Calculated properties

orthorhombic Fe4Co4PtNi in Amm2, no. 38, under uniaxial strain of -4.5% in the [001] direction | r²SCAN | density of states within about 0.2 eV of the Fermi level 0.765 states/eV per atom | spin polarisation near the Fermi level -70.33 % | largest spin moment on one atom 2.953 μB
tetragonal Mg4Ag4Bi3Sb in I4mm, no. 107 | DFT-LDA | density of states within about 0.4 eV of the Fermi level 0.208 states/eV per atom
TaTiCu in P4/nmm | r²SCAN | volume 15.6 Å³/atom
tetragonal Pb3ZnS4 in P4/mmm, no. 123 | MS-B86bl (remark: doubtful) | electron effective mass 0.21 m_e
trigonal Au2In2Sb in P3m1, no. 156, at 3 GPa | PET-OMAD-S (machine-learned potential) | volume 22.8 Å³/atom
monoclinic Pb4Cd2Te5Se in C2/m, no. 12, ε_biax = -2% in the (001) plane | SevenNet-l3i5 (machine-learned potential) | energy relative to the unstrained cell 4.419 meV/atom | mean in-plane stress, positive in tension -1.114 GPa
triclinic C4H5IN2O in P-1, no. 2, at 8 GPa | HSE06+D3(BJ) | theoretical smallest direct gap 4.325 eV | hole mass (harmonic mean over directions) 2.405 m_e
niccolite (NiAs), ε_biax = +1.5% in the (10-10) plane | PET-OMat-S (machine-learned potential) (remark: without LO-TO splitting) | highest zone-center phonon 251 cm-1
rhombohedral Zr6CBi in R-3, no. 148 | r2SCAN+SOC | volume 21.4 Å³/atom
LiTaOsSn in F-43m | optB88-vdW | elastic constant C44 103.0 GPa | Poisson's ratio (Hill average) 0.308 | longitudinal speed of sound in a polycrystal 4.664 km/s | transverse speed of sound in a polycrystal 2.457 km/s | elastic Debye temperature 324.1 K
monoclinic HgInAs in C2/m, no. 12, under uniaxial strain of -1.2% in the [001] direction | MACE-MPA-0 (machine-learned potential) | volume 25.7 Å³/atom
orthorhombic LiPt4Ni2Pd2 in Imm2, no. 44 | GGA-PBEsol | magnetic moment 0.18 μB/atom
monoclinic KH2PO3S in Cm, no. 8, ε_biax = +3% in the (001) plane | HSE06@PBE | theoretical band gap 5.79 eV
cubic LaAuO3 in Pm-3m, no. 221 | vdW-DF-cx | volume 14.1 Å³/atom [expt.: LaAuO3 (Pbcm): volume = 15.02 Å³/atom (diffraction)]
tetragonal Tl2CdPbS4 in I-42m, no. 121 | MACE-MPA-0 (machine-learned potential) | volume 28.2 Å³/atom
tetragonal AgNi2AlTe4 in I-42m, no. 121 | HSE | theoretical band gap 0.00 eV
tetragonal BaCu2O2 in I41/amd, no. 141 | r²SCAN | volume 16.5 Å³/atom [expt.: volume = 16.48 Å³/atom (diffraction)]
Al5NPAs3 in R3m, at 3 GPa | HSE | theoretical smallest direct gap 0.657 eV
LiGaS2 in I-42d | DFT-LDA | theoretical band gap 2.95 eV [expt.: LiGaS2 (orthorhombic Pna21): band gap = 4.15 eV (single crystal, optical absorption)]
tetragonal RbAuF4 in P4/mmm, no. 123, at 5 GPa | MS0 | volume 17.8 Å³/atom [expt.: RbAuF4 (I4/mcm) at ambient pressure: volume = 18.86 Å³/atom (diffraction)]
orthorhombic LuGe3 in Cmcm, no. 63, using the TiGe3 cell parameters | AM05 | density of states within about 0.2 eV of the Fermi level 0.292 states/eV per atom
Ga2AlB2Sb5 in R3m | PET-MAD-S 1.6 (machine-learned potential) | formation energy 0.13 eV/atom
rhombohedral Ba2LaTaO6 in R-3, no. 148 | HSE (remark: doubtful: the cells may differ in a second way, such as a distortion that only some of them made, so their differences needn't come from the stated change) | theoretical band gap 5.17 eV
beta-brass (CuZn) in Pm-3m, no. 221, ε_biax = +0.75% in the (111) plane | GGA-PBEsol | lattice constant a 2.923 Å | density 8.572 g/cm³ | mean distance to the nearest neighbour 2.511 Å | shortest distance from Cu to its first shell of neighbours 2.511 Å | longest distance from Cu to its first shell of neighbours 2.538 Å | strain normal to the (111) plane -0.488 % [expt.: unstrained CuZn (zhanghengite, Pm-3m): density = 8.32 g/cm³ (calculated from X-ray cell); unstrained CuZn (β' (β-brass), CsCl type, Pm-3m): a = 2.95 Å (298 K)]
NbMo2CrN2 in P4mm, +1% biaxial strain in the (001) plane | GGA-PBEsol | density of states within about 0.2 eV of the Fermi level 0.404 states/eV per atom | spin polarisation near the Fermi level 7.95 % | largest spin moment on one atom 2.074 μB | magnetocrystalline anisotropy (positive for an easy axis) 0.040 meV/atom | magnetocrystalline anisotropy per volume (positive for an easy axis) 0.551 MJ/m³ | orbital moment of the most magnetic element -0.044 μB
cubic MgMnRhPt in F-43m, no. 216 | GGA-PBEsol | density of states within about 0.2 eV of the Fermi level 0.476 states/eV per atom | mean Fermi velocity 3.182 10⁵ m/s | spin polarisation near the Fermi level 39.17 % | shear modulus (Hill average) 76.24 GPa | Young's modulus (Hill average) 197.5 GPa | elastic constant C11 223.7 GPa
trigonal VTaCS2 in P3m1, no. 156 | rev-vdW-DF2 | density of states within about 0.2 eV of the Fermi level 0.290 states/eV per atom
triclinic C14H16Cl2N2O6 in P-1, no. 2, at 8 GPa | rVV10 | volume 7.5 Å³/atom [expt.: C14H16Cl2N2O6 (P-1) at ambient pressure: volume = 9.91 Å³/atom (180 K, diffraction)]
h-ZrRuAs | r²SCAN | formation energy -0.95 eV/atom
InAl4As4Sb in I-4m2, +2.4% biaxial strain in the (001) plane, other dimensions held | LAK | theoretical smallest direct gap 1.563 eV
monoclinic Ag2HgSiSe2Te2 in Pm, no. 6, under uniaxial strain of -3.6% in the [001] direction | GGA-PBEsol | energy relative to the unstrained cell 4.473 meV/atom | uniaxial stress, positive in tension -1.343 GPa
Au2CdZn in P4/mmm | DFT-LDA (remark: doubtful: it includes the strain energy of another functional's geometry) | formation energy -0.21 eV/atom